At the HSE06@PBE level, K₂PtS₂ (Immm) shows a theoretical smallest direct gap of 3.078 eV.

According to LDA, CaRh₂GaGe (I4mm) has an energy of formation of -0.78 eV per atom.

According to PET-MAD-S 1.6 (machine-learned potential), In₆AlAs₆P (R3m) has a volume of 27.2 Å³ per atom.

According to GFN1-xTB (tight binding), CaMgTi₄O₈ (Amm2) has a bulk modulus of 147 GPa.

According to PET-OMat-S (machine-learned potential), YSH (P6₃/mmc) (remark: without LO-TO splitting) has a top optical phonon of 1165 cm⁻¹.

According to PBEsol, BaIn2 (Imma) has a resistivity at 300 K of 37.0 μΩ cm.

According to B1WC, AlBN₂ (R3m) (6 GPa) has a theoretical band gap of 4.40 eV.

According to TM, InAl₅N₄Sb₂ (R3) has an energy of formation of -0.45 eV per atom.

At the PBEsol level, Sr₂LaAgF₈ (I4/mmm) shows a theoretical band gap of 3.38 eV.

According to LDA, GaAl2P3 (Immm) has a density of states within about 0.2 eV of the Fermi level of 0.427 states/eV per atom.

At the HSE12s level, Cu10InSn (C2/m) (-2.4% biaxial strain in the (010) plane) (remark: doubtful) shows a density of states within about 0.4 eV of the Fermi level of 0.207 states/eV per atom.

According to HSE06, MgCd2Zn4O7 (Cm) (-1% biaxial strain in the (001) plane) (remark: doubtful: two programs disagree under PBEsol) has a longest distance from O to its first shell of neighbours of 2.379 Å.

According to r2SCAN, Ti₂ZrZn₃ (P4/mmm) has a volume of 16.2 Å³ per atom.

At the PBEsol level, Ga₂Al₃P₅ (R3m) (1 GPa) shows a lowest optical phonon at the zone centre (negative if imaginary) of 63.36 cm⁻¹, a mean electronic relative permittivity of 9.148, a long-wavelength refractive index (mean over directions) of 3.025 and a birefringence (extraordinary less ordinary index) of -0.019.

At the SevenNet-0+D3(BJ) (machine-learned potential) level, PbCd₃S₄ (I4̄2m) shows a shear modulus (Hill average) of 9.82 GPa, a Young's modulus (Hill average) of 27.66 GPa, an elastic constant C11 of 59.52 GPa, an elastic constant C12 of 45.83 GPa, an elastic constant C13 of 46.45 GPa and an elastic constant C33 of 57.81 GPa.

According to r2SCAN, InAlN₂ (P3m1) (2 GPa) (remark: without LO-TO splitting) has a top optical phonon of 738 cm⁻¹.

According to MACE-MPA-0+D3(BJ) (machine-learned potential), GaSiO₃ (P3̄1m) has a shear modulus (Hill average) of 65.26 GPa, a Young's modulus (Hill average) of 170.3 GPa, an elastic constant C11 of 333.2 GPa, an elastic constant C12 of 109.1 GPa, an elastic constant C13 of 63.40 GPa and an elastic constant C33 of 214.7 GPa.

According to r2SCAN+rVV10, CaB₂O₄ (Cccm) has a hole mass (harmonic mean over directions) of 1.352 m_e.

At the PBEsol level, MgHf₂C (R3̄m) shows a volume of 17.6 Å³ per atom.

According to r2SCAN, Ga₃AlNAs₃ (Amm2) (remark: without LO-TO splitting) has a top optical phonon of 484 cm⁻¹.

At the BLYP level, CaSnO3 (Cmcm) (+1% uniaxial strain along [100]) shows a theoretical smallest direct gap of 2.604 eV.

According to HSE06, SrSb₂HfO₆ (R3) has a theoretical smallest direct gap of 4.782 eV.

At the r2SCAN level, HfReSi (P-62m) shows a theoretical band gap of 0.00 eV.

At the MS-PBEl level, Au2CrO2 (P-3m1) (+1% biaxial strain in the (0001) plane) shows a spin polarisation near the Fermi level of 84.59 % and a largest spin moment on one atom of 2.701 μB.

According to PBEsol, YAlSi (P-6m2) (remark: doubtful) has a resistivity from phonons at 300 K (in the basal plane) of 23.43 μΩ cm, a resistivity from phonons at 300 K (along c) of 25.89 μΩ cm, an electron-phonon coupling constant λ of 0.108 and an electrons' mean free path at 300 K of 26.11 nm.

As measured, unstrained WS2 (P63/mmc) has a volume of 17.68 Å³/atom (diffraction). At the r2SCAN+D3(BJ) level, tungstenite (WS₂) (P6₃/mmc) (+1% uniaxial deformation along [11̄00]) shows a volume of 18.1 Å³ per atom.

According to optPBE-vdW, SrAl₂Ga₂S₇ (P1̄) has a mean electron mass of 0.39 electron masses.

According to r2SCAN, Ca2LaSc (P4mm) (on the lattice of Ca2LaY) has a density of states within about 0.2 eV of the Fermi level of 1.305 states/eV per atom, a mean Fermi velocity of 1.328 10⁵ m/s, a Drude plasma energy (mean over directions) of 1.525 eV, a Drude plasma energy (in the basal plane) of 1.655 eV, a Drude plasma energy (along c) of 1.224 eV and a resistivity times mean free path, ρλ (mean over directions) of 46.84 10⁻¹⁶ Ω m².

At the r2SCAN level, In2GaN3 (P-3m1) (at 10 GPa) shows a change in volume of -4.403 %.

According to LDA, Sn₂GePb₉ (P3m1) has a lowest optical phonon at the zone centre (negative if imaginary) of 12.87 cm⁻¹.

At the PBEsol level, GeC (P4₂/mnm) (remark: without LO-TO splitting) shows a top optical phonon of 810 cm⁻¹.

At the HSE06 level, Zr3CoZn2 (P4/mmm) (remark: not the ground state; doubtful) shows a volume of 17.5 Å³ per atom.